DFT results

Formula; Symmetry; Case; Theory; Remark; Result; experiment
orthorhombic Co₃Ni₂Si₁₀; Immm; -; DFT-PBEsol; -; E_f -0.55 eV atom⁻¹; -
Sn2Si3Ge5; C2; -; DFT-PBEsol; doubtful; CBM effective mass 0.12 m0; -
cubic Sm₃Co₆Zn₂; Im3̄m; -; DFT-PBE; -; a-axis length 8.979 angstrom; -
trigonal YGa₄BN₆; P3m1; -; DFT-r2SCAN; -; theoretical direct gap Eg,dir 2.164 eV; -
TaNbN2; P-6m2; -3.6% biaxial strain in the (0001) plane; DFT-PBEsol; -; V/N 10.0 Å³ per atom; -
tetragonal hafnium silicate; P4/mmm; keeping the HfVO₄ lattice; DFT-r2SCAN; -; theoretical direct gap Eg,dir 0.406 eV; -
TiZrO4; R-3m; at 10 GPa; rigid-ion Morse (force field); -; V/N 10.2 Å³ per atom; -
rhombohedral GeGa₂Te₄; R3̄m; +2.4% biaxial strain parallel to (0001); rev-vdW-DF2; doubtful; E_strained − E_unstrained 6.415 meV atom⁻¹; -
gamma-silicon nitride; -; at a pressure of 1.5 GPa; PW91; -; theoretical energy band gap 3.33 eV; Si3N4 (cubic spinel, Fd-3m) at ambient pressure: band gap 4.8 eV (powder, soft X-ray absorption and emission spectroscopy)
SrMg2P2; P-3m1; -; DFT-r2SCAN; -; bulk modulus K 59 GPa; -
tetragonal La₂NiSiS₆; P4/mmm; -; PW91; -; density of states within about 0.2 eV of the Fermi energy 0.300 states/eV per atom; -
tetragonal GeZnS₂; P4mm; at a pressure of 6 GPa; DFT (LDA); -; V/N 16.9 Å³ per atom; -
MgTe3; P-421m; -3% biaxial strain in the (001) plane, other dimensions held; revPBE; -; theoretical energy band gap 0.36 eV; -
In4GaNSb4; Cm; -; DFT-r2SCAN; -; V/N 28.9 Å³ per atom; -
CsAuBr2Cl; Cm; -1% biaxial strain in the (100) plane; DFT-PBEsol; -; "maximum distance from Cs to its first-shell neighbors 3.915 angstrom; lattice strain perpendicular to the (100) planes 1.030 %"; -
spinel ZnCr₂Se₄; -; -2.4% strain applied along the [111] axis; DFT-PBEsol; -; magnetic moment 0.86 μB/atom; unstrained ZnCr2Se4 (spinel, Fd-3m): saturation moment per atom 0.82 μB (in a saturating field, 5 K, magnetometry)
tetragonal NbW₂Ge₃Si₃; I4mm; +2% biaxial strain parallel to (100); DFT-r2SCAN; -; "density of states within about 0.2 eV of the Fermi energy 0.229 states/eV per atom; mean biaxial stress (tension positive) 6.930 GPa"; -
CuZn4O5; R3m; -; DFT-PBE; -; E_f -1.21 eV atom⁻¹; -
Co6Cu; R-3m; +1% biaxial strain in the (0001) plane; DFT-PBEsol; -; V/N 10.7 Å³ per atom; -
tetragonal Ba₂PbSnO₆; P4/mmm; +1% biaxial strain parallel to (001); DFT-PBE; doubtful; density of states within about 0.2 eV of the Fermi energy 0.061 states/eV per atom; -
CuPt-ordered Ga₂PAs; -; -; GW (G0W0@LDA); -; theoretical energy band gap 1.18 eV; GaP0.5As0.5 (alloy, F-43m): band gap 2.05 eV
hexagonal Mo₃InSe₃; P6₃/m; -; DFT (LDA); without LO-TO splitting; highest Γ-point phonon frequency 303 1/cm; -
cubic SnSe₂O₆; Pa3̄; -; AM05; -; theoretical direct gap Eg,dir 2.829 eV; -
Ge₂Sc₂S₅; -; ultrathin sheet; DFT-r2SCAN; -; ionization potential (IP) 6.25 eV; -
trigonal Hf₆O; P3̄1c; -; DFT-PBEsol; -; V/N 18.9 Å³ per atom; -
tin disulfide; -; ultrathin sheet, strained +3% along both in-plane axes; DFT-r2SCAN; without LO-TO splitting; highest Γ-point phonon frequency 339 1/cm; -
rutile nickel fluoride; -; -; DFT-PBE; -; "modulus of rigidity (Hill average) 40.67 GPa; VRH Young's modulus 108.7 GPa; maximum spin magnetic moment on a single atom 1.631 μ_B; VRH Poisson's ratio 0.336; isotropic aggregate VP 5.940 km/s; transverse wave speed cT in a polycrystalline solid 2.951 km/s"; shear modulus 45.9 GPa (rutile, 300 K, Hill average from single-crystal elastic constants, ultrasonic pulse), ordered moment 2 μB (tetragonal, for Ni, 23 K), Poisson's ratio 0.331 (rutile, 300 K, Hill average from single-crystal elastic constants, ultrasonic pulse), longitudinal speed of sound 6.147 km/s (rutile, 300 K, isotropic Hill average from single-crystal elastic constants, ultrasonic pulse), transverse speed of sound 3.088 km/s (rutile, 300 K, isotropic Hill average from single-crystal elastic constants, ultrasonic pulse)
rock-salt hafnium nitride; Fm3̄m; -; DFT-PBEsol; -; θD from elastic constants 512.4 K; Debye temperature 421 K (B1, calorimetric, computed per mole of metal atoms only, low-temperature specific heat)
rhombohedral Sn₂GeSi; R3m; at a pressure of 0.5 GPa; PBEsol0; -; theoretical direct gap Eg,dir 1.098 eV; -
monoclinic GeSi₅; P2/m; at a pressure of 2 GPa; HSE06@PBE; -; theoretical direct gap Eg,dir 1.200 eV; -
anatase titanium dioxide; I4₁/amd; under biaxial strain of +1% in the (110) plane, other dimensions fixed; RPBE; -; theoretical energy band gap 2.06 eV; unstrained TiO2 (anatase, I41/amd): band gap 3.2 eV
monoclinic SnSi₂O₆; C2; at a pressure of 3 GPa; PBE0; -; theoretical direct gap Eg,dir 6.125 eV; -